First-principles data

According to PW91, copper aluminum selenide (space group Amm2, No. 38) has a calculated band-gap energy of 0.00 eV. When CuAlSe2 (chalcopyrite, I-42d) is measured, the band gap is 2.67 eV (298 K).

According to PBE, In$_{3}$Sb$_{2}$As (space group P3m1, No. 156) has a volume of 34.2 Å3/atom.

At the PBEsol level, B$_{2}$NP (space group P3m1, No. 156) shows a second-order elastic constant C$_{44}$ of 167.4 GPa.

According to PBE, Mg2TiSiO6 (space group R3) (-3% uniaxial strain along [1-100]) has a hole effective mass (harmonic mean over directions) of 1.549 m₀, an E$_{strained}$ − E$_{unstrained}$ of 8.217 meV per atom and a uniaxial stress σ (positive in tension) of -8.841 GPa.

According to r2SCAN, La$_{2}$LuAl$_{3}$Se$_{9}$ (lanthanum lutetium aluminum selenide) (space group Cmmm, No. 65) (under 6 GPa pressure) has an a of 6.770 Å, a unit-cell parameter b of 20.65 Å, a lattice parameter c of 4.743 Å, a calculated density of 6.233 g/cm^3, an average nearest-neighbor distance of 2.521 Å and a ⟨d$_{NN}$⟩ (Se site, 2-fold coordination) of 2.412 Å.

According to PBE, Pd$_{5}$SiSn (space group R3m, No. 160) (under 4 GPa pressure) has a volume of 15.9 Å3/atom.

According to bond-order (force field), zinc blende cadmium(II) telluride (+1% strain along the [111] axis, no transverse cell relaxation) (remark: without LO-TO splitting) has a highest optical phonon frequency at Γ of 182 1/cm. In experiments on unstrained CdTe (F-43m), the highest zone-centre phonon is 141 cm⁻¹ (Raman scattering).

According to AM05, β-GaAlO$_{3}$ ((001) plane strained biaxially by -3%) has a conduction-band effective mass of 0.32 m₀.